Simulation summary

1. alpha-gallium sesquioxide: DFT (PBEsol) average volume per atom 9.7 Å^3/atom [experiment: Ga2O3 (C2/m): volume 10.44 Å³/atom (273 K, diffraction)]
2. AgBi2 in P31m: r2SCAN+D4 volumetric mass density 10.78 g/cm3, density of states at the Fermi level 0.389 per eV per atom
3. Ni6InTe2 in I4mm: DFT (r2SCAN) elongation ratio of the Wulff shape 1, flatness of the Wulff construction 3.31, area fraction of the dominant facet family in the Wulff shape 59 %, weighted surface energy of the Wulff shape 0.67 J/m^2, formation energy of a 5 nm nanoparticle -0.010 eV/atom, equilibrium morphology sphericity 0.74
4. CaB4S7 in Pmn2_1: DFT (r2SCAN) K0 59 GPa
5. Mg(BF4)F in C2/c: hybrid DFT (HSE06) calculated E_gap 10.01 eV
6. Mg3SeS2 in Cmc2_1, gap: HSE06, wavelength: 589, thickness: 500: r2SCAN with independent particles and HSE06's gap, at 589 nm refractive index at 589 nm (for photon energies below the direct gap) 2.07, birefringence Δn at 589 nm for a photon energy below the direct gap 0.021
7. LiIrO3 in Cmcm, (010) surface: DFT (r2SCAN) work function Φ 4.17 eV
8. IrSn2 in Fm-3m: DFT (r2SCAN) volumetric mass density 11.06 g/cm3, decomposition energy ΔEd (compound minus competing phases) -45 meV per atom, atomization energy per atom 4.85 eV/atom, density of states at the Fermi level 0.40 per eV per atom
9. lithium nickel vanadate in Imma: r2SCAN+U K0 139 GPa
10. ordered In0.5Al0.5Sb in P-4m2: DFT (r2SCAN) shear modulus 27 GPa, Young's modulus E 69 GPa
11. HfSb in Cmcm: DFT (r2SCAN) K0 105 GPa
12. Nb4GaB in P4/mcc: DFT (r2SCAN) magnetic moment 0.00 μB/atom
13. La3AgSiS7 in P63: r2SCAN+rVV10 formation energy -1.88 eV/atom
14. spinel CuCr2Te4: DFT (r2SCAN) volumetric mass density 6.41 g/cm3, decomposition energy ΔEd (compound minus competing phases) -31 meV per atom, atomization energy per atom 3.25 eV/atom, density of states at the Fermi level 0.34 per eV per atom [experiment: density 6.67 g/cm³ (spinel)]
15. Al2SnTe in P-4m2: r2SCAN+rVV10 volumetric mass density 4.14 g/cm3, decomposition energy ΔEd (compound minus competing phases) 99 meV per atom, atomization energy per atom 3.47 eV/atom
16. Mg7Hg4Zn4GeS16 in I-4, (101)-oriented surface: DFT (r2SCAN) specific surface energy 0.46 J/m^2
17. InSb3S6 in Cmc2_1: r2SCAN with spin-orbit coupling spin splitting at the top of the valence band with the r2SCAN meta-GGA 3 meV, CBM spin splitting (r2SCAN) 12 meV, valence-band-edge valley splitting calculated with r²SCAN 3 meV
18. Ta6CN2 in P-31m, (20-21)-oriented surface: DFT (r2SCAN) specific surface energy 3.08 J/m^2
19. Mg6GaGe2 in Immm, (013)-oriented surface: DFT (r2SCAN) specific surface energy 0.69 J/m^2
20. Sc3TiN4 in R-3m: DFT (r2SCAN) volumetric mass density 4.59 g/cm3, decomposition energy ΔEd (compound minus competing phases) 3 meV per atom, atomization energy per atom 6.61 eV/atom, density of states at the Fermi level 0.17 per eV per atom
21. Tl2HfSe3 in P2_1/m, (20-1)-oriented surface: r2SCAN+rVV10 specific surface energy 0.29 J/m^2
22. Lu16V15SbO64 in I-4m2: hybrid DFT (HSE06) calculated E_gap 4.56 eV
23. scheelite-type barium tungsten oxide, (001)-oriented surface: the study of adsorption in HSE06 (starting from r2SCAN's structures) ΔE_ads(H2O) at the HSE06 level -0.62 eV
24. ZrTaC2 in I41/amd: r2SCAN+rVV10 K0 288 GPa
25. TiGe15Te8Se8 in P1: hybrid DFT (HSE06) calculated E_gap 0.82 eV
26. Dy3CrO6 in R-3: DFT (r2SCAN) (remark: 4f moments left out; the magnetic order is undecided) magnetic moment 0.00 μB/atom
27. SmRuGe in P4/nmm, H interstitial: DFT (r2SCAN) (remark: 4f moments left out) binding energy of a single interstitial H atom 0.53 eV, relaxation volume of one H interstitial 1.9 Å³, Δμ_tot of the cell upon incorporation of a single H atom 0.00 μB
28. Zn2SnSiN4 in Pc, (010)-oriented surface: DFT (r2SCAN) valence band maximum below the vacuum level 5.10 eV
29. lead zirconate titanate 50/50 in P4mm, (211)-oriented surface: r2SCAN+rVV10 specific surface energy 1.19 J/m^2
30. DyAgSb2 in P4/nmm, (112)-oriented surface: DFT (r2SCAN) r²SCAN ΔE_ads(O) -0.562 eV, r2SCAN-calculated adsorption energy E_ads for OOH 2.36 eV, atomic oxygen adsorption energy minus OOH adsorption energy from the r²SCAN meta-GGA -2.92 eV
31. CaNi in R-3m, (0001)-oriented surface: DFT (r2SCAN) work function Φ 2.86 eV
32. Cu2BeSnS4 in I-4: r2SCAN+rVV10 average volume per atom 18.2 Å^3/atom